Computed values

Ca2PtGa3 in Cm | r2SCAN meta-GGA | elastic stiffness constant C46: 11.6 GPa
TlLaW2O8 in C2/m, No. 12 | HSE06 hybrid DFT | computed band-gap energy: 4.03 eV
Ca4Bi2S in I4/mmm, No. 139 | r2SCAN+rVV10 | occupation n_6s per Bi atom: 1.8 | barycentre of the filled part of the Bi 6s band referenced to the valence band edge Ev: -10.04 eV | occupation n_6p per Bi atom: 4.9 | barycentre of the filled part of the Bi 6p band referenced to the valence band edge Ev: -1.47 eV | occupation n_3p per S atom: 5.4 | barycentre of the filled part of the S 3p band referenced to the valence band edge Ev: -4.39 eV
Sc2ZnGa9 in P4/mmm, No. 123 | r2SCAN meta-GGA | spectral reflectance R(λ) at 450 nm: 78 % | spectral reflectance R(λ) at 550 nm: 78 % | spectral reflectance R(λ) at 633 nm: 78 % | spectral reflectance R(λ) at 650 nm: 79 %
copper(II) sulfate (CuSO4) in P-1, No. 2 | r2SCAN+U | net spin moment: 0.00 μB/atom
GdH3 in P-3c1 | HSE06 hybrid DFT | computed band-gap energy: 0.49 eV [experiment: GdH3 (P-3c1): optical gap = 2.55 eV (at an unstated temperature, by optical transmission, on a film)]
C4H8CuN4O8 in C2/c, No. 15 | r2SCAN+rVV10 | maximum local spin magnetic moment μ_spin within a sphere: 0.70 μ_B | average spin splitting in the highest 1 eV of occupied states: 0.012 eV | splitting between spin-up and spin-down bands averaged over the bottom 1 eV of empty states: 0.005 eV | energy of the lowest competing magnetic order relative to the lowest altermagnetic order: 0.0 meV per magnetic atom
C12H4B2Br2Cl4 in C2/c, No. 15 | r2SCAN+rVV10 | elastic stiffness constant C44: 5.8 GPa | elastic stiffness constant C55: 11.4 GPa | elastic stiffness constant C66: 3.8 GPa | elastic stiffness constant C15: -1.1 GPa | elastic stiffness constant C25: 4.0 GPa | elastic stiffness constant C35: -1.0 GPa
In12Sn3Sb in P4/mmm, No. 123 | r2SCAN meta-GGA | mean net atomic charge of In from Bader analysis: 0.08 e | mean net atomic charge of Sn from Bader analysis: -0.17 e | mean net atomic charge of Sb from Bader analysis: -0.48 e
Mg2GaO2(BO3) in Pbam, No. 55 | r2SCAN meta-GGA | energy spacing of the two uppermost valence bands: 0.00 eV
C7H9NO6S in P-1, No. 2 | HSE06 hybrid DFT | computed band-gap energy: 4.28 eV
ZrCu4ZnAl2 in R-3m | r2SCAN meta-GGA | mean net atomic charge of Zr from Bader analysis: 1.51 e | mean net atomic charge of Cu from Bader analysis: -1.08 e | mean net atomic charge of Zn from Bader analysis: 0.15 e | mean net atomic charge of Al from Bader analysis: 1.33 e
RbPuGe2Cl8 in P-1, No. 2 | r2SCAN+rVV10 | magnetisation μ0M: 0.16 T
Sc3Rh4Cu in R-3m | r2SCAN meta-GGA | elastic stiffness constant C11: 238 GPa | elastic stiffness constant C12: 129 GPa | elastic stiffness constant C13: 110 GPa | elastic stiffness constant C33: 250 GPa | elastic stiffness constant C44: 47.3 GPa | elastic stiffness constant C14: -13.6 GPa
Pd3TlH in Pm-3m, No. 221 | r2SCAN meta-GGA | occupation n_4d per Pd atom: 9.4 | centre of gravity of the occupied Pd 4d states with respect to the Fermi energy: -2.70 eV | occupation n_6s per Tl atom: 1.4 | centre of gravity of the occupied Tl 6s states with respect to the Fermi energy: -6.77 eV | occupation n_6p per Tl atom: 1.8 | centre of gravity of the occupied Tl 6p states with respect to the Fermi energy: -3.68 eV
AgHfSi2O7 in C2, No. 5 | HSE06 hybrid DFT | computed band-gap energy: 2.10 eV